First-principles data

compound	symmetry	system	theory	remark	result	lab value
orthorhombic Zn3S2Se	Imm2	-	Stillinger-Weber (force field)	-	volume per atom 21.0 Å^3/atom	-
CdFeBr4	-	atomically thin sheet, keeping the MnFeBr4 lattice	GGA-PBEsol	-	D(EF) 0.777 states/eV per atom; spin polarization P close to the Fermi level -100 %; largest local spin magnetic moment μ_spin 3.430 μB	-
Ge2ZrSiO6	Pmm2	-	LDA	doubtful: it includes the strain energy of another functional's geometry	E_f -2.43 eV/atom	-
GeSb2STe3	-	atomically thin sheet, in-plane uniaxial ε = -3%, ⊥ shortest lattice translation	r²SCAN	-	calculated Eg (direct) 0.525 eV	-
monoclinic Ga4P3Sb	Cm	-	GFN1-xTB (tight binding)	-	volume per atom 23.9 Å^3/atom	-
diamond-structure Pb	Fd-3m	-	GGA-PBEsol	-	volume per atom 41.0 Å^3/atom	Pb (Fm-3m): volume = 30.32 Å³/atom (diffraction)
monoclinic Ba3Pb3V4S16	C2/m	-	GGA-PBE	-	volume per atom 26.8 Å^3/atom	-
wurtzite GaN	P63mc	-	PET-OMat-S (machine-learned potential)	-	volume per atom 11.8 Å^3/atom	volume = 11.52 Å³/atom (diffraction)
Cs2AgInCl6 double perovskite	Fm-3m	-2% [111] uniaxial strain	GGA-PBEsol	-	lattice parameter a 10.36 Å; theoretical density 4.189 g/cm^3; mean NN distance 2.761 Å; distance from silver to the closest atom in its first coordination shell 2.652 Å; distance from silver to the furthest atom in its first coordination sphere 2.652 Å; average transverse strain 0.705 %	unstrained Cs2AgInCl6 (cubic double perovskite (elpasolite), Fm-3m): a = 10.481 Å (powder XRD)
hexagonal HfCo6Ge6	P6/mmm	-	MACE-MPA-0 (machine-learned potential)	-	volume per atom 13.3 Å^3/atom	-
hexagonal MoSSe	P-6m2	(0001) in-plane biaxial strain of +0.75%	PBE+D3(BJ)	-	lattice parameter a 3.233 Å; cell parameter along the c axis 12.35 Å; theoretical density 6.147 g/cm^3; mean NN distance 2.468 Å; distance from molybdenum to the closest atom in its first coordination shell 2.419 Å; distance from molybdenum to the furthest atom in its first coordination sphere 2.518 Å	-
tetragonal Si3C	P-4m2	-	MACE-MPA-0 (machine-learned potential)	doubtful: it relaxed to a cell whose proportions differ from the given one's by over 8%	volume per atom 14.4 Å^3/atom	-